Simulation summary

[r2SCAN+SOC] tetragonal tetrapalladium sulfide (No. 114), under uniaxial strain of +2.4% in the [100] direction: volume = 15.0 Å³/atom
[PBEsol] orthorhombic MgZnSnO4 (No. 74): volume = 11.5 Å³/atom
[PET-OMAD-S (machine-learned potential)] tetragonal MgAg2GeS4 (No. 111): volume = 21.8 Å³/atom
[LDA] Cu3Sn (P63/mmc), -2% biaxial strain in the (0001) plane: volume = 13.2 Å³/atom; vs experiment: unstrained Cu3Sn (Cmcm): volume 14.29 Å³/atom (293 K, diffraction)
[r2SCAN+rVV10] SnIn2Se2Te2 (R3m): volume = 28.4 Å³/atom
[vdW-DF2] tetragonal IrCo3Al4 (No. 123): volume = 13.0 Å³/atom
[r2SCAN] orthorhombic ordered Hf0.25Zr0.25Ti0.5TaGe (No. 38): volume = 17.8 Å³/atom
[mBEEF] rhombohedral germanium monotelluride: volume = 26.3 Å³/atom; vs experiment: GeTe (Fm-3m): volume 27.16 Å³/atom (diffraction)